Calculated properties

RbBaSb (Pnma), temperature: 300 | Boltzmann equation in PET-MAD, on a structure that the potential relaxed and DFT didn't | coherence (tunnelling) conductivity normalised to total κL at 300 K (BTE, MLIP force constants): 11.00 % | 4-phonon scattering normalised by total scattering for heat-transporting modes at 300 K (phonon Boltzmann equation, MLFF): 14.0 % | thermal-conductivity-weighted median phonon mean free path at 300 K from the BTE with a machine-learning interatomic potential: 9.4 nm | κph(300 K) along a from Boltzmann transport with a machine-learned force field: 0.68 W m-1 K-1 | κL along b at 300 K (BTE, MLIP): 1.03 W m-1 K-1 | c-axis κ_lat at 300 K from Boltzmann transport with a machine-learned force field: 1.01 W m-1 K-1
IrGaSi (Aea2), temperature: 300 | Boltzmann equation in PET-MAD, on a structure that the potential relaxed and DFT didn't | coherence (tunnelling) conductivity normalised to total κL at 300 K (BTE, MLIP force constants): 6.00 % | 4-phonon scattering normalised by total scattering for heat-transporting modes at 300 K (phonon Boltzmann equation, MLFF): 3.0 % | thermal-conductivity-weighted median phonon mean free path at 300 K from the BTE with a machine-learning interatomic potential: 45.3 nm | κph(300 K) along a from Boltzmann transport with a machine-learned force field: 4.32 W m-1 K-1 | κL along b at 300 K (BTE, MLIP): 4.58 W m-1 K-1 | c-axis κ_lat at 300 K from Boltzmann transport with a machine-learned force field: 4.30 W m-1 K-1
chalcopyrite MgSiN2 (I-42d), temperature: 300 | Boltzmann equation in PET-MAD, on a structure that the potential relaxed and DFT didn't | coherence (tunnelling) conductivity normalised to total κL at 300 K (BTE, MLIP force constants): 0.76 % | 4-phonon scattering normalised by total scattering for heat-transporting modes at 300 K (phonon Boltzmann equation, MLFF): 2.1 % | thermal-conductivity-weighted median phonon mean free path at 300 K from the BTE with a machine-learning interatomic potential: 107.9 nm | κph(300 K) along a from Boltzmann transport with a machine-learned force field: 56.56 W m-1 K-1 | κL along b at 300 K (BTE, MLIP): 56.56 W m-1 K-1 | c-axis κ_lat at 300 K from Boltzmann transport with a machine-learned force field: 51.85 W m-1 K-1 [experiment: MgSiN2 (Pna21): thermal conductivity 23 W/(m K) (polycrystal, 300 K), thermal conductivity 21.9 W/(m K) (ceramic)]
Zn4AlAsS4 (R3m), temperature: 300 | Boltzmann equation in PET-MAD, on a structure that the potential relaxed and DFT didn't | coherence (tunnelling) conductivity normalised to total κL at 300 K (BTE, MLIP force constants): 0.90 % | 4-phonon scattering normalised by total scattering for heat-transporting modes at 300 K (phonon Boltzmann equation, MLFF): 12.3 % | thermal-conductivity-weighted median phonon mean free path at 300 K from the BTE with a machine-learning interatomic potential: 293.3 nm | κph(300 K) along a from Boltzmann transport with a machine-learned force field: 23.57 W m-1 K-1 | κL along b at 300 K (BTE, MLIP): 23.57 W m-1 K-1 | c-axis κ_lat at 300 K from Boltzmann transport with a machine-learned force field: 21.12 W m-1 K-1